Q: What does r2SCAN give for a neutral vacant selenium site (Va_Se) (site 2 of 2) in rhombohedral P1 S3 Se4 Y8 in R3̄m (simulation box of 32 atoms)?
A: The electronic density of states near the Fermi level (within about 0.4 eV) is 0.373 states/eV per atom.

Task: estimate the PBEsol result for a neutral vacant tin site (Va_Sn) in trigonal Lu1 Pd1 Sn1 in P31m (simulation box of 27 atoms).
Answer: electronic density of states near the Fermi level (within about 0.4 eV) 0.429 states/eV per atom

Q: What does HSEsol give for the (001) surface of Co4GaSe8 in F-43m (5.0 Å film) (remark: doubtful: it includes the strain energy of another functional's geometry)?
A: The surface energy σ is 0.7 J/m2.

Task: estimate the r2SCAN result for the (112̄0) face of hexagonal ordered ZrZnGa₀.₅Al₀.₅ in P6̄m2 (thickness t = 8.5 Å).
Answer: electronic density of states near the Fermi level (within about 0.2 eV) 0.529 states/eV per atom

Task: estimate the r2SCAN+D3(BJ) result for Ti3Se2S3Te in P1.
Answer: cell volume per atom 22 Å³/atom

Q: What does r2SCAN give for ZnCN2 in I-42d?
A: The cell volume per atom is 13 Å³/atom.
As measured, it has a volume of 13.16 Å³/atom (293 K, diffraction).

Task: estimate the HISS result for the (010) face of orthorhombic F1 H2 O1 Rb1 in Pnma (thickness t = 4.1 Å) (remark: doubtful: the cells may differ in a second way, such as a distortion that only some of them made, so their differences needn't come from the stated change).
Answer: E_vac − E_VBM 8.2 eV

Task: estimate the BLYP result for LiIrBi2O6 in R3.
Answer: electronic density of states near the Fermi level (within about 0.4 eV) 0.460 states/eV per atom

Q: What does PBEsol give for the (001) face of rocksalt TmSb (thickness t = 12.2 Å)?
A: The electronic density of states near the Fermi level (within about 0.2 eV) is 5.026 states/eV per atom, the spin polarization near EF is -86.02 % and the maximum site-projected spin moment is 1.467 μB.

Task: estimate the HSE06 result for a neutral Ti vacancy (site 1 of 3) in HfTi3Al2C2 in P3m1 (32-atom cell).
Answer: electronic density of states near the Fermi level (within about 0.4 eV) 0.412 states/eV per atom

Task: estimate the MACE-MPA-0+D3(BJ) (machine-learned potential) result for In3GaAlAs3Sb2 in Cm.
Answer: formation energy per atom -0.1 eV atom⁻¹

Q: What does SCAN+rVV10 give for sulfur-site antimony (Sb_S) (site 2 of 3) in enargite Cu₃AsS₄ (1/16 substitution) (remark: doubtful: it includes the strain energy of another functional's geometry)?
A: The substitution energy is 1.8 eV.

Task: estimate the r2SCAN result for strontium-site yttrium (Y_Sr) (9-fold site) in tetragonal Nb3 O10 Sr4 in I4/mmm (1/8 substitution).
Answer: substitution energy 1.0 eV

Task: estimate the optPBE-vdW result for the (112̄0) face of rhombohedral Ag1 Bi1 Sr1 in R3̄m (thickness t = 10.0 Å).
Answer: electronic density of states near the Fermi level (within about 0.2 eV) 0.257 states/eV per atom

Task: estimate the HSE06 result for the (112̄0) face of rhombohedral Li2 Na2 P2 Sr1 in R3̄m (thickness t = 4.4 Å).
Answer: electron affinity χ 2.1 eV

Task: estimate the SevenNet-0 (machine-learned potential) result for N substituting for O (site 7 of 8) in Ca2Ru3O8 in P1 (1 in 16).
Answer: substitution energy 2.6 eV

Task: estimate the HSE06 result for the (001) face of orthorhombic Bi1 Li9 Sb2 in Immm (thickness t = 13.9 Å).
Answer: computed bandgap 1.3 eV

Task: estimate the SevenNet-0 (machine-learned potential) result for calcium-site lanthanum (La_Ca) in orthorhombic Ag1 Ca1 S4 Ta1 in Cmcm (1/4 substitution).
Answer: substitution energy -0.9 eV

Task: estimate the SCAN+rVV10 result for monoclinic As1 Fr4 Hg1 P1 in P2₁/m (remark: doubtful: it includes the strain energy of another functional's geometry).
Answer: formation energy per atom -0.5 eV atom⁻¹

Q: What does PET-OMat-S (machine-learned potential) give for vanadium-site molybdenum (Mo_V) in cubic Al1 Nb6 V1 in Pm3̄ (1/4 substitution)?
A: The substitution energy is -0.2 eV.

Q: What does r2SCAN+D3(BJ) give for γ-InSe in R3m?
A: The computed largest Eg near the Fermi energy is 0.832 eV and the computed ε(lowest unoccupied) − ε(highest occupied) is 0.832 eV.
As measured, InSe (R3m) has a band gap of 1.29 eV (γ).

Task: estimate the LDA result for the (112̄0) face of rhombohedral ordered In₀.₄Ga₀.₆As₀.₂Sb₀.₈ in R3m (thickness t = 8.8 Å).
Answer: electron affinity χ 4.0 eV

Q: What does HISS give for a neutral S vacancy in a sheet of HfSn2S2Se4 (27-atom cell)?
A: The computed largest Eg near the Fermi energy is 1.402 eV and the computed ε(lowest unoccupied) − ε(highest occupied) is 1.402 eV.

Q: What does PET-OMat-S (machine-learned potential) give for rhombohedral Ni1 Pt3 Sc4 Se14 in R3̄m?
A: The B0 is 86 GPa.

Q: What does HSE06 give for the (112̄0) face of rhombohedral Al4 Ge2 Rh1 Y1 in R3̄m (thickness t = 8.2 Å)?
A: The electronic density of states near the Fermi level (within about 0.2 eV) is 0.287 states/eV per atom.

Task: estimate the PBEsol result for monoclinic ordered PbS₀.₄Se₀.₂Te₀.₄ in C2/m (remark: doubtful).
Answer: me* 0.12 m₀

Q: What does TM give for the (101̄1) face of rhombohedral C2 Ta3 in R3̄c (thickness t = 9.0 Å)?
A: The electronic density of states near the Fermi level (within about 0.2 eV) is 0.553 states/eV per atom.

Task: estimate the r2SCAN+SOC result for the (010) face of monoclinic As1 Pt1 Sb1 in P2₁/c (thickness t = 9.4 Å).
Answer: electronic density of states near the Fermi level (within about 0.2 eV) 0.415 states/eV per atom

Q: What does r2SCAN+rVV10 give for the (010) face of monoclinic Se3 Tl2 Zr1 in P2₁/m (thickness t = 8.0 Å) (remark: doubtful: it includes the strain energy of another functional's geometry)?
A: The surface energy σ is 0.5 J/m2.

Task: estimate the r2SCAN result for Bi substituting for Te (site 1 of 2) in Cd2Hg2SeTe3 in Pmm2 (1 in 12) (remark: doubtful).
Answer: substitution energy 1.6 eV

Q: What does r2SCAN give for zinc-site cadmium (Cd_Zn) in trigonal Au1 Ir1 Rh1 Zn3 Zr3 in P3 (1/9 substitution)?
A: The electronic density of states near the Fermi level (within about 0.4 eV) is 0.580 states/eV per atom.

Q: What does sX-LDA give for the (010) face of monoclinic H1 K1 Sn1 in P2₁/m (thickness t = 11.4 Å)?
A: The E_vac − E_VBM is 3.2 eV.